Simulation summary

Ag4 Pd1 Sn1(100) surface [C2/m], 8.6-Å-thick slab | r²SCAN+SOC | theoretical electronic band gap: 0.0 eV
Ge1 S2 Sc3 [P-3m1] | HSE12+SOC | theoretical electronic band gap: 0.0 eV
Ag1 Al1 Se4 Zn2(100) surface [I-42m], 5.8-Å-thick slab | vdW-DF-cx | theoretical electronic band gap: 1.3 eV
ZrSn2S2Se4 [C2/m] | HSE06+D3 | theoretical electronic band gap: 1.0 eV
Se4 V1 Zr1 [P2/m] | PBEsol+DMFT | theoretical electronic band gap: 0.0 eV
Ag2 Co2 Cu1(001) surface [C2/m], 11.0-Å-thick slab | HSE12s | theoretical electronic band gap: 0.0 eV
Ga1 Hg1 I1 Te1 [P3m1], two-dimensional (2D) nanosheet, N = 2 layers | HSE06+D3 | theoretical electronic band gap: 1.7 eV
Co1 Ge1 Ni1 Zn1(110) surface [F-43m], 8.1-Å-thick slab | DFT (r2SCAN) | theoretical electronic band gap: 0.0 eV
Pd3 Rh2, thin (0001)-oriented layer, ~11 Å thick ({111} of the parent cubic lattice), outermost Rh replaced by Ru | hybrid DFT (HSE06) | theoretical electronic band gap: 0.0 eV
strontium titanate [Amm2] | hybrid DFT (HSE06) | theoretical electronic band gap: 3.4 eV [expt.: SrTiO3 (Pm-3m): band gap 3.2 eV (powder, photoelectrochemical photocurrent spectrum)]
Al4 Cu2 Fe1(0001) surface [R-3m], 19.7-Å-thick slab | WC | theoretical electronic band gap: 0.0 eV
Rh1 Zr8 [I4/mmm] | HSE12s | theoretical electronic band gap: 0.0 eV
Hf2 N4 Nb1 Zr1(11-20) surface [P-6m2], 7.7-Å-thick slab | HISS | theoretical electronic band gap: 0.0 eV
As1 Br6 Fr2 Na1(110) surface [Fm-3m], 15.6-Å-thick slab | HSE12 | theoretical electronic band gap: 3.7 eV
Sc2Te3 [P21/m] | HSE12s | theoretical electronic band gap: 1.0 eV
Ga1 Mg4 Sn1, thin (101)-oriented layer, slab thickness ca. 11 Å, Miller indices {111} referred to the underlying cubic lattice | hybrid DFT (HSE06) | theoretical electronic band gap: 0.0 eV